Computed values

We ran PET-MAD-S 1.6 (machine-learned potential) on GaV2O4 in Fd-3m, #227 (biaxial ε∥ = +1%, (110) plane) and found that its atomic volume is 10.1 Å³/atom.
When PbCdCs2H6 in Fm-3m, #225 is calculated with GGA-PBEsol, the atomic volume is 17.0 Å³/atom.
When NbNiSi2 in I-4m2 is calculated with PET-OMat-S (machine-learned potential), the atomic volume is 13.6 Å³/atom.
When ZrAl2PbO6 in P4/mmm, #123 (4 GPa) is calculated with GGA-PBE, the atomic volume is 10.3 Å³/atom.
When BaDyFe2O5 (Pmma) is measured, the volume is 12.99 Å³/atom (diffraction). We ran PBE+U on BaDyFe2O5 in Pmma and found that its atomic volume is 13.4 Å³/atom.
We ran GGA-PBEsol on Ba2PSbO6 in Fm-3m and found that its atomic volume is 13.1 Å³/atom.
When Zn2SSe in P3m1 (-1% uniaxial strain along [0001]) is calculated with GGA-PBEsol, the atomic volume is 20.7 Å³/atom.
Experimentally, Cu (Fm-3m) has a volume of 11.81 Å³/atom (diffraction). We ran PET-MAD-S 1.6 (machine-learned potential) on hcp Cu and found that its atomic volume is 11.5 Å³/atom.
Experiment gives unstrained CuC2N2S2 (P-1) a volume of 17.25 Å³/atom (300 K, diffraction). We ran vdW-DF-cx on CuC2N2S2 in P-1 (-1% biaxial strain in the (010) plane) and found that its atomic volume is 16.4 Å³/atom.
Measurements on LaTe (Fm-3m) find a volume of 33.22 Å³/atom (diffraction). We ran GGA-PBE on rock-salt LaTe in Fm-3m, #225 and found that its atomic volume is 34.1 Å³/atom.
Experimentally, FeF3 (R-3c) has a volume of 12.98 Å³/atom (diffraction). When rhombohedral FeF3 in R-3c, #167 is calculated with GGA-PBE (remark: not the ground state; doubtful), the atomic volume is 13.6 Å³/atom.
We ran GGA-PBE on Co3Te4 in Fd-3m, #227 (biaxial ε∥ = +3%, (001) plane) and found that its atomic volume is 21.6 Å³/atom.
We ran PET-OMat-S (machine-learned potential) on GaVMg14 in Amm2, #38 and found that its atomic volume is 21.5 Å³/atom.
Measurements on TiO2 (P42/mnm) find a volume of 10.41 Å³/atom (diffraction). When TiO2-II is calculated with GGA-PBEsol, the atomic volume is 10.2 Å³/atom.
When ReMo3S5Se3 in Pm, #6 (uniaxially strained by +2% along [010]) is calculated with GFN1-xTB (tight binding) (remark: doubtful: it relaxed to a cell whose proportions differ from the given one's by over 8%), the atomic volume is 18.7 Å³/atom.
When TaMo3N4 in P-3m1 is calculated with PET-OMat-S (machine-learned potential), the atomic volume is 10.3 Å³/atom.